Computed values

## GeSi4C5 (space group #119), cell parameters taken from PbSi4C5
PBEsol results
calculated direct gap Eg,dir: 1.548 eV

## Sn3GeO8 (space group #12)
PBE+rVV10L results
calculated direct gap Eg,dir: 0.677 eV

## GeSe, sheet
PBEsol results
calculated direct gap Eg,dir: 2.499 eV

## Ga5AlAs6 (space group #8), -0.5% (001) biaxial strain
HSE06@PBE results
calculated direct gap Eg,dir: 1.381 eV

## InGaP2 (space group #115), cell parameters taken from InGaAs2
B3LYP results
calculated direct gap Eg,dir: 1.002 eV
measured: unstrained Ga0.5In0.5P (alloy, F-43m): band gap 1.85 eV (direct)

## 2H-SnS2, [11-20], [1-100] shear strain component = +1.5%
PBE0 results
calculated direct gap Eg,dir: 3.166 eV
measured: unstrained SnS2 (CdI2 type (C6), P-3m1): smallest direct gap 2.88 eV (direct transition, optical absorption)

## marcasite-type FeSe2 (space group #58)
PBEsol results
calculated direct gap Eg,dir: 0.768 eV

## Cd2HgF6 (space group #71), +2% (100) biaxial strain
HSE06@PBE results
calculated direct gap Eg,dir: 3.971 eV

## Li2TaNbO6 (space group #146)
HSE06@PBE results
calculated direct gap Eg,dir: 5.477 eV

## InAlO3 (space group #194), -1% (10-10) biaxial strain
HSE06@PBE results
calculated direct gap Eg,dir: 4.169 eV

## ZnSiN2 (space group #166)
GW (G0W0 from PBE) results
calculated direct gap Eg,dir: 4.038 eV

## HfZr2TiO8 (space group Pmm2)
GW (G0W0 from PBEsol) results
calculated direct gap Eg,dir: 3.954 eV

## SnCdSSe, atomically thin sheet, both in-plane lattice constants changed by -0.8%
HSE06 results
calculated direct gap Eg,dir: 1.007 eV

## wurtzite InP
HSE06 results
calculated direct gap Eg,dir: 1.101 eV
measured: InP (P63mc): band gap 1.42 eV (nanostructure, 300 K, photoluminescence)

## SrCaGa2H2F8 (space group #139), +2% (100) biaxial strain
PBE0@PBE results
calculated direct gap Eg,dir: 6.968 eV

## BiSb3Se3Te3, atomically thin sheet
rVV10 results
calculated direct gap Eg,dir: 1.015 eV

## LaF3 (space group #164), at a pressure of 12 GPa
LDA results
calculated direct gap Eg,dir: 6.962 eV
measured: LaF3 (P-3c1) at ambient pressure: band gap 11.2 eV (at an unstated temperature)

## BaPbS2 (space group #166), -3% [11-20] uniaxial strain, lateral dimensions fixed
PBE results
calculated direct gap Eg,dir: 1.747 eV

## BiSbTe3 (space group #160)
PBE+D3(BJ) results
remark: doubtful: the gap is so narrow that the bands may be crossed or inverted
calculated direct gap Eg,dir: 0.080 eV

## WMoSe4, sheet
PBE results
calculated direct gap Eg,dir: 1.471 eV

## LaYAl2O6 (space group #155), +2.4% biaxial strain in (0001), no Poisson relaxation
HSE06@PBE results
calculated direct gap Eg,dir: 6.812 eV

## ZrSe2 (space group #164), -2% uniaxial deformation along [1-100]
GFN1-xTB (tight binding) results
remark: doubtful: it relaxed to a cell whose proportions differ from the given one's by over 8%
calculated direct gap Eg,dir: 0.017 eV
measured: unstrained ZrSe2 (P-3m1): smallest direct gap 1.61 eV

## MnSeO4 (space group Cmcm), spins alternating (001) planes
SCAN results
calculated direct gap Eg,dir: 1.736 eV

## SnWO5 (space group #31)
PBE0@PBE results
calculated direct gap Eg,dir: 3.663 eV

## SnSi5C6 (space group P3m1), at 5 GPa
HSE06@PBE results
calculated direct gap Eg,dir: 3.515 eV

## wurtzite BAs, +2% (0001) biaxial strain
PBEsol results
calculated direct gap Eg,dir: 1.541 eV
measured: unstrained BAs (zinc blende, F-43m): smallest direct gap 4.12 eV (300 K, spectroscopic ellipsometry)

## BaPbSn2O6 (space group #123), -0.8% uniaxial deformation along [110]
HSE06@PBE results
calculated direct gap Eg,dir: 3.578 eV

## In2CS (space group #156)
HSE06 results
calculated direct gap Eg,dir: 0.560 eV

## GeSi3 (space group #115)
PBE results
calculated direct gap Eg,dir: 0.684 eV

## InGaN2 (space group #156), at a pressure of 3 GPa
PBE0@PBE results
calculated direct gap Eg,dir: 2.084 eV
measured: In0.5Ga0.5N (alloy, wurtzite, P63mc): band gap 1.75 eV (film, 295 K, optical absorption)

## LiInO2 (space group #166)
PBEsol results
calculated direct gap Eg,dir: 2.496 eV

## InTe, sheet
PBEsol results
calculated direct gap Eg,dir: 1.729 eV